Benchmark for Mg2PtSi (P63/mmc)

Lattice constant c
- expt.: 8.542 Å (diffraction)
- calculated, DFT (LDA): 8.397 Å
- calculated, DFT-PBEsol: 8.473 Å
- calculated, DFT (r2SCAN): 8.517 Å

Volume
- expt.: 16.73 Å³/atom (diffraction)
- calculated, r²SCAN+rVV10: 16.68 Å³/atom
- calculated, PET-OMat-S (machine-learned potential): 17.18 Å³/atom
- calculated, HISS: 16.67 Å³/atom
- calculated, r²SCAN+D3(BJ)-ATM: 16.64 Å³/atom
- calculated, DFT-PBE: 17.22 Å³/atom
- calculated, DFT (LDA): 16.38 Å³/atom
- calculated, DFT (r2SCAN): 16.85 Å³/atom
- calculated, SevenNet-0 (machine-learned potential): 17.28 Å³/atom
- calculated, hybrid DFT (HSE06): 16.8 Å³/atom
- calculated, PET-OMAD-S (machine-learned potential): 16.72 Å³/atom
- calculated, r²SCAN-L: 16.85 Å³/atom
- calculated, HSE06+D3: 15.93 Å³/atom
- calculated, DFT-PBEsol: 16.74 Å³/atom

Lattice constant a
- expt.: 4.254 Å (ordered Na3As type)
- calculated, DFT-PBEsol: 4.272 Å
- calculated, DFT (LDA): 4.245 Å
- calculated, DFT (r2SCAN): 4.275 Å